| Formula | Symmetry | System | Theory | Remark | Calculated band gap [eV] | measured |
|---|---|---|---|---|---|---|
| Na3Li3Sb2 | No. 156 | (11-20)-oriented surface, thickness t = 12.7 Å | HSE06@PBE | - | 1.36 | - |
| rocksalt scandium nitride | - | (001)-oriented surface, thickness t = 6.8 Å | DFT (PBEsol) | doubtful: the gap is so narrow that the bands may be crossed or inverted | 0.08 | bulk ScN (Fm-3m): band gap = 0.9 eV |
| Cs2HgTeS | No. 26 | - | HSE06 hybrid DFT | - | 2.59 | - |
| BiSbBr6 | No. 5 | sheet, thickness 1 layer | HSE06+D3(BJ) | - | 3.30 | - |
| MoNi | No. 123 | (110)-oriented surface, thickness t = 9.2 Å | rSCAN | - | 0.00 | - |
| LuAlGa2O6 | No. 8 | - | DFT (PBE) | - | 2.53 | - |
| Bi2Te2Se | No. 166 | sheet, thickness 1 layer | PBE+D3 | - | 0.92 | bulk Bi2Te2Se (tetradymite, rhombohedral, R-3m): band gap = 0.26 eV (powder, 300 K, diffuse reflectance FT-IR) |
| GaAl3P3As | No. 160 | - | HSE06 hybrid DFT | - | 2.04 | - |
| InGaPSb | No. 8 | - | PBE+D3(BJ) | - | 0.00 | - |
| Ba2CaF6 | No. 164 | - | HSE06@PBE | - | 8.58 | - |
| La3Ni2B2N3 | No. 139 | (100)-oriented surface, thickness t = 5.6 Å | DFT (PBEsol) | - | 0.00 | bulk La3Ni2B2N3 (I4/mmm): band gap = 0 eV (a metal, no gap) |
| TaW2ZrSeS7 | No. 6 | - | DFT-LDA | - | 0.00 | - |